Simulation summary

With GGA-PBEsol, we obtain for Mn3TeO6 (space group #148) (under uniaxial strain of -1% in the [11-20] direction) a largest spin moment on one atom of 4.431 μB, an energy relative to the unstrained cell of 0.504 meV/atom and a uniaxial stress, positive in tension of -1.192 GPa. With GGA-PBEsol, we obtain for trirutile CoTa2O6 (FM state) a largest spin moment on one atom of 2.548 μB. Calculations on Sr2CoVO6 (space group #123) (at 8 gigapascals) with LDA (remark: doubtful) yield a largest spin moment on one atom of 1.316 μB. With GGA-PBEsol, we obtain for Ba2CoSe2O6Cl2 (space group #58) (under uniaxial strain of -1.5% in the [010] direction) a largest spin moment on one atom of 2.540 μB, an energy relative to the unstrained cell of 0.461 meV/atom and a uniaxial stress, positive in tension of -0.491 GPa. With r²SCAN, we obtain for CuCrTaO4 (space group #91) a largest spin moment on one atom of 3.710 μB. Calculations on LiFeS2O8 (space group #12) (+1.5% biaxial strain in (100), no Poisson relaxation) with GGA-PBEsol yield a largest spin moment on one atom of 3.780 μB, an energy relative to the unstrained cell of 1.655 meV/atom and a mean in-plane stress, positive in tension of 1.608 GPa. In the lab, unstrained LiFeS2O8 (P21/c) shows an ordered moment of 4.33 μB (for Fe, 1.85 K, neutron powder diffraction). With PBE+U, we obtain for EuScCu12As7 (space group #174) a largest spin moment on one atom of 6.700 μB. Calculations on Gd2O3 (space group #191) with LDA yield a largest spin moment on one atom of 6.904 μB. With mBJ, we obtain for MnCdTe2 (space group #160) (at 2 gigapascals) (remark: not the ground state) a largest spin moment on one atom of 4.392 μB. Calculations on Mn2OSe (space group #115) ((001) biaxial strain, ε = +2%) with mBJ yield a largest spin moment on one atom of 4.135 μB. Calculations on CuCrO2 (space group C2/m) with optB86b-vdW yield a largest spin moment on one atom of 2.760 μB. When CuCrO2 (R-3m) is measured, the ordered moment is 2.8 μB (single crystal, for Cr, 5 K, neutron diffraction). With PBE+U, we obtain for Rb2Sb2Fe2O7 (space group P-3m1) a largest spin moment on one atom of 4.180 μB.